[r²SCANh] Zn2I3Br3 (C2): calculated E_g = 2.9 eV
[DFT (r2SCAN)] V3C8O6 (P-31m): calculated E_g = 0.0 eV
[hybrid DFT (HSE06)] SrMg2(PO4)2 (P-3): calculated E_g = 6.7 eV
[HSEsol] tin(II) sulfide (Pnma): calculated E_g = 1.1 eV; vs measured: band gap 1.01 eV (powder, diffuse reflectance spectroscopy)
[DFT (r2SCAN)] SiC7 (P-43m): calculated E_g = 2.9 eV
[hybrid DFT (HSE06)] type-a potassium copper trifluoride: calculated E_g = 4.6 eV
[hybrid DFT (HSE06)] mercury titanate (R3c): calculated E_g = 2.8 eV
[hybrid DFT (HSE06)] Bi2SeS2 (Pnma): calculated E_g = 1.6 eV
[DFT (r2SCAN)] CdHfN2 (P3m1): calculated E_g = 1.4 eV
[hybrid DFT (HSE06)] Ca4CoHf5Ti5SbO28 (P1): calculated E_g = 4.3 eV
[r²SCAN+rVV10] Hg3W8Se16 (P-3m1): calculated E_g = 1.3 eV
[hybrid DFT (HSE06)] chalcopyrite-type zinc silicon phosphide: calculated E_g = 2.0 eV; vs measured: band gap 2.1 eV (chalcopyrite)
[G0W0 with spin-orbit coupling] Zn5BeSe4Br4 (P-42m): calculated E_g = 4.1 eV
[hybrid DFT (HSE06)] Ga2AlN3 (P3m1): calculated E_g = 3.5 eV; vs measured: Ga2AlN3 (alloy, P63mc): band gap 4.09 eV (film, photoluminescence peak)
[DD-RSH-CAM] wurtzite AlN (P63mc): calculated E_g = 6.5 eV; vs measured: band gap 6.2 eV (2H, 300 K)
[hybrid DFT (HSE06)] HfV4O12 (Pbcn): calculated E_g = 4.1 eV
[hybrid DFT (HSE06)] BiNOF6 (P-1): calculated E_g = 4.9 eV
[hybrid DFT (HSE06)] Ga5Al10Sb8As7 (C2): calculated E_g = 1.7 eV
[r²SCAN+rVV10] strontium metaborate (R-3c): calculated E_g = 5.5 eV
[DFT (r2SCAN)] LiPd4O5 (P2/m): calculated E_g = 0.0 eV
[r²SCAN+U] cubic CsFeO2: calculated E_g = 3.9 eV
[rev-vdW-DF2] Tl2SrTe2 (R-3m): calculated E_g = 1.1 eV
[DFT (r2SCAN)] α-quartz silicon dioxide (P3221): calculated E_g = 6.6 eV; vs measured: band gap 9.0 eV (quartz, approximate)
[HSE06+D3] BaCd2Sb2 (Pnma): calculated E_g = 0.7 eV
[hybrid DFT (HSE06)] CaV4O11 (C2/m): calculated E_g = 3.7 eV
[DD-r²SCANH with spin-orbit coupling] Ta2SiO6 (P42/mnm): calculated E_g = 1.7 eV
[DFT (r2SCAN)] ZrBi3N (P2/m): calculated E_g = 0.0 eV
[hybrid DFT (HSE06)] InAl2Sb3 (P3m1): calculated E_g = 1.4 eV
[hybrid DFT (HSE06)] BeGa2GeN4 (I-42m): calculated E_g = 3.9 eV
[DD-RSH-CAM with spin-orbit coupling] AgGe2Br5 (C2/m): calculated E_g = 3.0 eV
[r²SCAN+rVV10] K3CuIn4Se8 (P21): calculated E_g = 1.8 eV
[hybrid DFT (HSE06)] Cd3I5Cl (P31m): calculated E_g = 3.4 eV